Simulation summary

P1 Ti1 in Fm-3m by GGA-PBEsol -> volume 15.0 Å³/atom
Ni5 Si1 in Cmmm, (001) biaxial strain, ε∥ = +1.6%, ε⊥ = 0 by GGA-PBEsol -> density of states within about 0.2 eV of the Fermi level 1.190 states/eV per atom, spin polarisation near the Fermi level -26.38 %, largest spin moment on one atom 0.184 μB, energy relative to the unstrained cell 7.394 meV/atom, mean in-plane stress, positive in tension 7.437 GPa
Ba1 Ge2 Mn2 in I4/mmm, antiferromagnetic order between adjacent (001) planes by GGA-PBEsol -> volume 20.3 Å³/atom
Ni2 Ru3 Y1 in P6/mmm by vdW-DF-cx -> calculated band gap 0.00 eV
Al3 Ni2 Pt1 in P3m1, under biaxial strain of -1% in the (10-10) plane by GGA-PBEsol -> density of states within about 0.2 eV of the Fermi level 0.492 states/eV per atom, energy relative to the unstrained cell 2.092 meV/atom, mean in-plane stress, positive in tension -2.607 GPa
O1 Sc2 in P63mc by r²SCAN -> density 3.740 g/cm³, mean distance to the nearest neighbour 2.236 Å, lattice constant a 3.223 Å, lattice constant c 10.45 Å, mean distance from the O site to its 6 nearest neighbours 2.237 Å
kotulskite (PdTe) by LDA -> volume 20.4 Å³/atom; vs experimental value: volume = 21.17 Å³/atom (diffraction)
Ir1 Pd3 in P63/mmc, at the lattice parameters of Pd3Co by WC -> density of states within about 0.2 eV of the Fermi level 1.744 states/eV per atom